{"formula": "paracelsian (barium aluminosilicate)", "xc": "hybrid DFT (HSE06)", "calculated band gap [eV]": 6.70}
{"formula": "Lu2GeO5", "sg": "C2/c", "xc": "hybrid DFT (HSE06)", "calculated band gap [eV]": 5.55}
{"formula": "(NO)(SO2)(BF4)", "sg": "P-1, #2", "xc": "hybrid DFT (HSE06)", "calculated band gap [eV]": 3.15}
{"formula": "Nb3As", "sg": "Pm-3n", "xc": "r2SCAN+rVV10", "calculated band gap [eV]": 0.00, "observed": "Nb3As (Ti3P type, P42/n): band gap 0 eV (a metal, no gap)"}
{"formula": "ZnGa2SiSb4", "sg": "I-42m, #121", "xc": "HSE06+D3", "calculated band gap [eV]": 1.08}
{"formula": "TiTa2O7", "sg": "C2/m, #12", "xc": "r2SCAN+U", "calculated band gap [eV]": 2.12}
{"formula": "hexagonal antiperovskite Ba3SbN", "xc": "hybrid DFT (HSE06)", "calculated band gap [eV]": 1.43}
{"formula": "ZnGaGeN3", "sg": "P2_1, #4", "xc": "hybrid DFT (HSE06)", "calculated band gap [eV]": 3.10, "observed": "ZnGaGeN3 (alloy, P63mc): band gap 3.03 eV (diffuse reflectance)"}